First-principles data

As measured, CTa2 (P-3m1) has a volume of 13.77 Å³/atom (293 K, diffraction). Calculations on α-CTa2 with DFT-PBE yield an average volume per atom of 13.9 A^3/atom.